Simulation summary

BeHg4S4Te (space group Imm2, #44); DFT (PBEsol); mean density of states in a window of roughly ±0.2 eV centred on EF: 0.093 states/eV per atom
MnBaSO (space group P21/m, #11); hybrid DFT (HSE06); maximum site-projected spin moment: 4.049 Bohr magnetons
NiIrZrMg (space group F-43m, #216); DFT (PBEsol); lowest optical phonon frequency at Γ (imaginary shown as negative): 133.9 1/cm
ordered Cd0.25Zn0.75O (space group R-3m, #166); DFT (PBEsol); theoretical energy gap: 0.3 eV; vs observed: Cd0.25Zn0.75O (alloy, P63mc): band gap 2.46 eV (film, near-band-edge luminescence)
CrGe (space group P213, #198), +1.5% biaxial strain parallel to (001); DFT (PBEsol); magnetic moment per atom: 0.4 μB/atom
AlTlMn4 (space group Cmmm, #65); DFT-LDA; theoretical energy gap: 0.0 eV
InTe (space group Fm-3m), +2.4% biaxial strain in the (111) plane; DFT-LDA; mean atomic volume: 29 Å³ per atom; vs observed: unstrained InTe (Fm-3m): volume 29.22 Å³/atom (diffraction)
Pb2RuCaO6 (space group R-3, #148); DFT (PBEsol); mean density of states in a window of roughly ±0.2 eV centred on EF: 0.382 states/eV per atom; spin polarization near EF: 23.20 %; VRH shear modulus G: 41.51 GPa; Hill-averaged Young's modulus: 110.0 GPa; elastic stiffness c11: 171.2 GPa; elastic stiffness c12: 88.66 GPa
ZrHfZn4 (space group F-43m); hybrid DFT (HSE06); mean atomic volume: 17 Å³ per atom
AlGaAsSb (space group P3m1, #156); PET-OMAD-S (machine-learned potential); VRH shear modulus G: 29.68 GPa; Hill-averaged Young's modulus: 75.45 GPa; elastic stiffness c11: 95.77 GPa; elastic stiffness c12: 38.14 GPa; elastic stiffness c13: 27.59 GPa; elastic stiffness c33: 116.8 GPa
SnCaTe2 (space group R-3m, #166); mBEEF; electron band mass: 0.24 m_0
HfScC2 (space group P63/mmc, #194); DFT (PBEsol); lowest optical phonon frequency at Γ (imaginary shown as negative): 95.18 1/cm; ρph(300 K) in the ab plane: 36.02 μΩ-cm; phonon-induced electrical resistivity in the c direction at 300 K: 12.38 μΩ-cm; dimensionless electron–phonon coupling λel-ph: 0.504; electron mean free path at 300 K: 5.638 nm
Ni10MoCr (space group I4/mmm, #139); DFT (r2SCAN) (remark: doubtful); mean atomic volume: 11 Å³ per atom
NbAl (space group Pnma); DFT (r2SCAN); ρ: 5.944 g/cm3; nearest-neighbor distance averaged over all atoms: 2.744 angstrom; lattice constant a: 5.251 angstrom; b: 4.626 angstrom; unit-cell edge length c: 5.515 angstrom; mean interatomic distance between niobium and its 12 nearest neighbouring atoms: 2.884 angstrom
MgCd2STe2 (space group I-4m2, #119); DFT (PBEsol); bulk modulus: 45 GPa
Sc2HfN3 (space group P-3m1); DFT (r2SCAN); formation energy per atom: -2.2 eV/atom